Crystal & Space group & System & experimental value & Method & Result \\
\hline
MgCdPb2O4 & Pmm2 & - & - & r2SCAN+rVV10 & orientationally averaged effective hole mass (harmonic average) 0.829 m0; median optical transition energy 5.268 eV \\
CsKCuBrCl6 & P42/mmc & - & - & GGA-PBEsol & calculated energy band gap 0.50 eV \\
dimorphite (As4S3) & - & under 1 GPa & As4S3 (Pnma) at ambient pressure: volume 26.08 Å³/atom (diffraction) & r2SCAN+D3(BJ) & cell volume per atom 24.6 Å3/atom \\
MgAgHg2Te4 & Ama2 & - & - & PET-MAD-S 1.6 (machine-learned potential) & cell volume per atom 33.9 Å3/atom \\